{"formula": "CoPtCu", "sg": "I4mm", "case": "lattice fixed to that of CoNiCu", "xc": "PBE", "mean distance to the closest neighbouring atom [Å]": 2.455, "average Pt-site bond length (12 nearest neighbors) [Å]": 2.546}
{"formula": "HgSnSTe", "sg": "P4/mmm", "xc": "MACE-MPA-0 (machine-learned potential)", "remark": "without LO-TO splitting", "highest phonon wavenumber at q = 0 (without LO–TO splitting) [cm-1]": 109}
{"formula": "Sc2In2YN5", "sg": "Imm2", "xc": "PBEsol", "m_e* [m_0]": 0.27}
{"formula": "Hf2ZrSiO8", "sg": "C222", "case": "on the lattice of Hf2ZrTiO8", "xc": "r2SCAN", "mean distance to the closest neighbouring atom [Å]": 1.955, "average Si-site bond length (6 nearest neighbors) [Å]": 1.876}
{"formula": "HfTe2", "sg": "P-3m1", "xc": "PBE+D3(BJ)", "remark": "doubtful", "mass per unit volume [g/cm^3]": 8.406}
{"formula": "defect chalcopyrite MnGa2S4", "case": "in the ferromagnetic phase", "xc": "HSE06", "computed electronic band gap [eV]": 2.89, "measured": "MnGa2S4 (I-4): band gap = 3.75 eV (single crystal, along c, spectroscopic ellipsometry)"}
{"formula": "antifluorite Mg2Pb", "case": "under uniaxial strain of +1% in the [110] direction", "xc": "r2SCAN+D3(BJ)", "V/N [Å^3/atom]": 26.5, "measured": "unstrained Mg2Pb (Fm-3m): volume = 26.62 Å³/atom (diffraction)"}
{"formula": "SnO", "case": "atomically thin sheet", "xc": "LDA", "electron affinity [eV]": 3.28}
{"formula": "Sc2InGaO6", "sg": "R3", "case": "+1% (0001) biaxial strain", "xc": "MACE-MPA-0 (machine-learned potential)", "total energy per atom referenced to zero strain [meV per atom]": 2.428, "average in-plane stress (σ_xx + σ_yy)/2 (tensile > 0) [GPa]": 3.260}
{"formula": "Pb2CGe", "sg": "P3m1", "xc": "LDA", "wavenumber of the lowest-lying optical phonon at the Brillouin zone centre (negative if imaginary) [cm-1]": 36.17}
{"formula": "CoNiSi4", "sg": "C2/m", "case": "+3% uniaxial strain along [001], other dimensions held", "xc": "PBEsol", "electronic density of states near the Fermi level (within about 0.4 eV) [states/eV per atom]": 0.213}
{"formula": "SnCu", "sg": "R-3m", "case": "lattice fixed to that of AlCu", "xc": "PBE", "electronic density of states near the Fermi level (within about 0.2 eV) [states/eV per atom]": 0.274}
{"formula": "CrHf4NbN6", "sg": "P-3m1", "case": "under uniaxial strain of +1.2% in the [0001] direction", "xc": "HSEsol", "highest spin moment of any atom [Bohr magnetons]": 2.418}
{"formula": "ordered Si0.1Ge0.9", "sg": "Imm2", "xc": "PBEsol", "remark": "doubtful: so small a gap may close between the k-points", "computed electronic band gap [eV]": 0.04}
{"formula": "HgZnSeTe", "sg": "R3m", "case": "under uniaxial strain of -2% in the [0001] direction", "xc": "Stillinger-Weber (force field)", "remark": "without LO-TO splitting", "highest phonon wavenumber at q = 0 (without LO–TO splitting) [cm-1]": 293}
{"formula": "Zn7HgSe6Te2", "sg": "Amm2", "xc": "Stillinger-Weber (force field)", "Hill shear modulus [GPa]": 29.84, "Young's modulus E in the Hill approximation [GPa]": 78.27}
{"formula": "Ag2SiTeO6", "sg": "R3", "xc": "HSE06@PBE", "computed minimum direct band gap [eV]": 2.229}
{"formula": "AgSn", "sg": "R-3m", "xc": "LDA", "V/N [Å^3/atom]": 20.6}
{"formula": "Ba2ZrPbO6", "sg": "Fm-3m", "case": "-0.75% (111) biaxial strain", "xc": "PBE", "m_e* [m_0]": 0.36}
{"formula": "ZrNb2MoN4", "sg": "P2/m", "case": "under uniaxial strain of +0.8% in the [010] direction", "xc": "PBEsol", "longest center-to-vertex distance in the N coordination polyhedron [Å]": 2.274, "average lateral strain [%]": -0.210}
{"formula": "GaGe", "sg": "I-4m2", "xc": "PBEsol", "unit-cell parameter a [Å]": 5.102, "c lattice constant [Å]": 2.786, "mass per unit volume [g/cm^3]": 6.519, "mean distance to the closest neighbouring atom [Å]": 2.644}
{"formula": "2H-GaSb", "case": "+1.12% shear deformation between [1-100] and [11-20]", "xc": "PBEsol", "computed electronic band gap [eV]": 0.00, "measured": "GaSb (P63mc): band gap = 0.84 eV (nanostructure, monochromated valence EELS onset)"}
{"formula": "ZrTiSn2S8", "case": "sheet, -1.5% biaxial strain in its plane", "xc": "LDA", "total energy per atom referenced to zero strain [meV per atom]": 4.980, "average in-plane stress (tensile positive) [N/m]": -1.507}
{"formula": "TiCoSi", "sg": "P-62m", "case": "-2.4% (11-20) biaxial strain", "xc": "PBE", "electronic density of states near the Fermi level (within about 0.2 eV) [states/eV per atom]": 0.816, "average in-plane stress (σ_xx + σ_yy)/2 (tensile > 0) [GPa]": -8.729}
{"formula": "CsInCl4", "sg": "R-3m", "xc": "optB88-vdW", "computed minimum direct band gap [eV]": 2.083}
{"formula": "NiO", "case": "atomically thin sheet, ΔL/L_0 = +1.6% along the in-plane direction orthogonal to a shortest lattice vector, other dimensions clamped", "xc": "CHGNet 0.3.0 (machine-learned potential)", "total energy per atom referenced to zero strain [meV per atom]": 1.222, "2D uniaxial stress σ (positive in tension) [N/m]": 0.538}
{"formula": "MgLaLuO4", "sg": "I4mm", "xc": "r2SCAN", "m_e* [m_0]": 0.55}
{"formula": "FeSi-type RuGe", "xc": "SCAN", "remark": "doubtful: it includes the strain energy of another functional's geometry", "E_form [eV per atom]": -0.32}
{"formula": "TiNbGe4", "sg": "F222", "xc": "r2SCAN", "V/N [Å^3/atom]": 16.1}
{"formula": "Cu2O", "sg": "Pn-3m", "xc": "AM05", "computed electronic band gap [eV]": 0.49, "measured": "band gap = 2.1 eV (direct)"}
{"formula": "rock-salt YS", "sg": "Fm-3m", "xc": "r2SCAN", "V/N [Å^3/atom]": 21.0, "measured": "volume = 20.65 Å³/atom (diffraction)"}
{"formula": "CuSeO4", "sg": "Cmcm", "xc": "PBE+D3(BJ)", "net spin moment [μ_B/atom]": 0.17}